When wurtzite MgTe is calculated with HSEsol (remark: without LO-TO splitting), the highest optical phonon frequency at Γ is 266 cm^-1. When HgMgSe2 in I-42d is calculated with r2SCANh (remark: without LO-TO splitting), the highest optical phonon frequency at Γ is 290 cm^-1. We ran r2SCAN+U on MoO(PO4) in Cc (remark: without LO-TO splitting) and found that its highest optical phonon frequency at Γ is 1144 cm^-1. When CdAg2SiTe3Se in Cm is calculated with r2SCAN+rVV10 (remark: without LO-TO splitting), the highest optical phonon frequency at Γ is 380 cm^-1. When W4Gd2O15 in P21/c is calculated with r2SCAN+U+rVV10 (remark: without LO-TO splitting), the highest optical phonon frequency at Γ is 1011 cm^-1. When chalcopyrite GaCuTe2 is calculated with r2SCANh (remark: without LO-TO splitting), the highest optical phonon frequency at Γ is 210 cm^-1. We ran DFT-r2SCAN on Gd2ZnTiO6 in P21/c (remark: without LO-TO splitting) and found that its highest optical phonon frequency at Γ is 689 cm^-1. We ran DFT-r2SCAN on geikielite (TiMgO3) (remark: without LO-TO splitting) and found that its highest optical phonon frequency at Γ is 717 cm^-1. Experimentally, TiMgO3 (R-3) has a highest zone-centre phonon of 714 cm⁻¹ (powder, 293 K, Raman spectroscopy). When AuLaO2 in P63/mmc is calculated with DFT-HSE06 (remark: without LO-TO splitting), the highest optical phonon frequency at Γ is 660 cm^-1. When Nb4AgKP2S20 in P1 is calculated with HSEsol (remark: without LO-TO splitting), the highest optical phonon frequency at Γ is 632 cm^-1. We ran r2SCAN+U on W5Li7O16 in P1 (remark: without LO-TO splitting) and found that its highest optical phonon frequency at Γ is 910 cm^-1. When GaCo2Li3O6 in C2/m is calculated with r2SCAN+U (remark: without LO-TO splitting), the highest optical phonon frequency at Γ is 608 cm^-1. When BeGeP2 in I-42d is calculated with r2SCANh (remark: without LO-TO splitting), the highest optical phonon frequency at Γ is 606 cm^-1. When VSbO5 in C2/c is calculated with r2SCAN+U (remark: without LO-TO splitting), the highest optical phonon frequency at Γ is 966 cm^-1. We ran DFT-HSE06 on Mo2MgO6 in P21/c (remark: without LO-TO splitting) and found that its highest optical phonon frequency at Γ is 886 cm^-1. We ran r2SCANh on TaKS5 in P21/c (remark: without LO-TO splitting) and found that its highest optical phonon frequency at Γ is 533 cm^-1. We ran HSEsol on GaIn3Sb4 in P-43m (remark: without LO-TO splitting) and found that its highest optical phonon frequency at Γ is 204 cm^-1. We ran PBE0 on PbCaO3 in Pnma (remark: without LO-TO splitting) and found that its highest optical phonon frequency at Γ is 635 cm^-1. When CaYO4B in Pnma is calculated with DFT-r2SCAN (remark: without LO-TO splitting), the highest optical phonon frequency at Γ is 1345 cm^-1. We ran r2SCANh on Li2GeN2 in P21/c (remark: without LO-TO splitting) and found that its highest optical phonon frequency at Γ is 799 cm^-1. We ran r2SCAN+U on Nb8Fe3MnO24 in P2 (remark: without LO-TO splitting) and found that its highest optical phonon frequency at Γ is 871 cm^-1. We ran r2SCANh on Ti3GeO8 in Amm2 (remark: without LO-TO splitting) and found that its highest optical phonon frequency at Γ is 837 cm^-1. We ran r2SCAN+U on W2GdTlO8 in C2/c (remark: without LO-TO splitting) and found that its highest optical phonon frequency at Γ is 926 cm^-1. When thortveitite (Sc2Si2O7) in C2/m is calculated with PBE0 (remark: without LO-TO splitting), the highest optical phonon frequency at Γ is 1162 cm^-1. When W2Ba3O9 in C2/c is calculated with DFT-HSE06 (remark: without LO-TO splitting), the highest optical phonon frequency at Γ is 904 cm^-1. When BiLaCaSrO6 in Pc is calculated with r2SCANh (remark: without LO-TO splitting), the highest optical phonon frequency at Γ is 628 cm^-1. When ZrVO4 in P2/c is calculated with r2SCAN+U (remark: without LO-TO splitting), the highest optical phonon frequency at Γ is 780 cm^-1. When In2TeSe in R3m is calculated with HSEsol (remark: without LO-TO splitting), the highest optical phonon frequency at Γ is 218 cm^-1. We ran r2SCAN+U on Mo3Ba6O14 in P3 (remark: without LO-TO splitting) and found that its highest optical phonon frequency at Γ is 904 cm^-1. We ran DFT-r2SCAN on benitoite-type BaSi4O9 (remark: without LO-TO splitting) and found that its highest optical phonon frequency at Γ is 1176 cm^-1. We ran PBE0 on TlBiF4 in P21/m (remark: without LO-TO splitting) and found that its highest optical phonon frequency at Γ is 399 cm^-1. When K3B5O10H2 in C2 is calculated with r2SCANh (remark: without LO-TO splitting), the highest optical phonon frequency at Γ is 3786 cm^-1.